Computed values

According to LDA, CsKNaYCl6 [#216] (remark: doubtful) has a hole mass (harmonic mean over directions) of 1.521 m_e.
According to SevenNet-l3i5 (machine-learned potential), Pb2Zn2S3Te [#160] (remark: without LO-TO splitting) has a top optical phonon of 277 cm⁻¹.
At the LDA level, AsOI [P-1] shows a hole mass (harmonic mean over directions) of 1.322 m_e.
When unstrained VO2 (P21/c) is measured, the band gap is 0.7 eV (300 K). At the LDA+U level, VO2 [#58] (at the lattice parameters of MnO2) shows a computed band gap of 0.00 eV.
According to r2SCAN, Au3Cu7 [#12] has an elastic Debye temperature of 265.5 K.
According to SevenNet-0+D3(BJ) (machine-learned potential), Cu4UO5 [#87] has an energy of formation of -1.27 eV per atom.
At the r2SCAN level, Hf3ZrC2S2 [#187] (P-6m2 ordered phase, 15% dissimilar pairs) shows a density of states within about 0.4 eV of the Fermi level of 0.200 states/eV per atom and an energy relative to the P3m1 order of 1.187 meV/atom.
At the LDA level, MnAu6Ag2 [#12] (+1.2% (100) biaxial strain) shows a net moment of 0.47 μB per atom.
According to vdW-DF, SrHgAs [#187] has an energy of formation of -0.67 eV per atom.
At the r2SCAN level, Sn3CGe2 [#115] ([001] axis strained by +1.5%, remaining dimensions unchanged) shows a density of states within about 0.4 eV of the Fermi level of 0.129 states/eV per atom, an energy relative to the unstrained cell of 1.662 meV/atom and a uniaxial stress, positive in tension of 1.580 GPa.
According to r2SCAN, C9H7N3 [#2] (remark: doubtful: it includes the strain energy of another functional's geometry) has an energy of formation of 0.06 eV per atom.
According to GFN1-xTB (tight binding), Nb6Cr [#12] has a volume of 17.5 Å³ per atom.
At the mTASK level, TaMo2S3Se3 [Cm] shows a computed band gap of 0.00 eV.
As measured, unstrained TiO2 (anatase, I41/amd) has a smallest direct gap of 3.98 eV (experiment quoted from earlier work). According to rev-vdW-DF2, anatase TiO2 (+2% (001) biaxial strain) has a computed smallest direct gap of 2.345 eV.
At the MGGAC level, HgSnSe [#11] (at the lattice parameters of HgGeSe) shows a reflectance at 589 nm of 50.43 %, a refractive index at 589 nm of 3.939, an extinction coefficient at 589 nm of 2.719, a refractive index at 193 nm of 1.023 and an extinction coefficient at 193 nm of 1.889.
According to MACE-MPA-0 (machine-learned potential), Cd4SnSiO8 [#10] (at 3 GPa) has a volume of 12.1 Å³ per atom.
According to BEEF-vdW, Zr3SSe2Te3 [P3m1] has an energy of formation of -1.15 eV per atom.
At the SevenNet-0 (machine-learned potential) level, YLu2TaO7 [#63] (+1.5% (001) biaxial strain) shows a volume of 13.2 Å³ per atom.
According to SCAN, GeH3F [#14] (remark: doubtful: it includes the strain energy of another functional's geometry) has an energy of formation of -0.56 eV per atom.
According to PBEsol, Zr4HfSiN2 [#187] (-1.2% (0001) biaxial strain) has a volume of 16.0 Å³ per atom.
According to PBEsol, SrPt4As6 [#15] (remark: doubtful: the gap is so narrow that the bands may be crossed or inverted) has a computed smallest direct gap of 0.180 eV.
At the rVV10 level, C52H46S4 [#2] (remark: doubtful) shows a hole mass (harmonic mean over directions) of 7.140 m_e.
At the v2-sregTM level, TiFeO3 [#221] (remark: doubtful) shows a computed band gap of 0.00 eV.
According to r2SCAN+D3(BJ), WMoAs2Br2 [#156] (-1% (0001) biaxial strain) has a mean electron mass of 0.47 electron masses.
At the r2SCAN level, AgReO4 [#110] (remark: doubtful: two programs disagree under PBEsol) shows a mean electron mass of 3.55 electron masses.
According to PBEsol, In2Al2PAs3 [#65] (at 2 GPa) has a volume of 19.6 Å³ per atom.
According to r2SCAN, Sb2B3N5 [I-4m2] has a density of 6.162 g/cm³, a mean distance to the nearest neighbour of 1.793 Å, a lattice constant a of 2.794 Å, a lattice constant c of 23.89 Å and a mean distance from the Sb site to its 4 nearest neighbours of 2.211 Å.
At the r2SCAN level, Mg3Cu2In2 [R-3m] shows a density of 5.357 g/cm³, a mean distance to the nearest neighbour of 2.717 Å, a lattice constant a of 4.535 Å, a lattice constant c of 22.43 Å and a mean distance from the Cu site to its 11 nearest neighbours of 2.908 Å.
At the HSE06 level, Nb6CuP2 [#189] shows an energy of formation of -0.51 eV per atom.
According to PBEsol, AgRbK2Cl4 [#10] has a bulk modulus of 14 GPa.
At the evGW0@r2SCAN level, PbMgSe2 [#38] (at the lattice parameters of PbCdSe2) shows a computed smallest direct gap of 1.710 eV.
According to LDA, Cs2TlCl5 [#107] has a mean electron mass of 0.45 electron masses.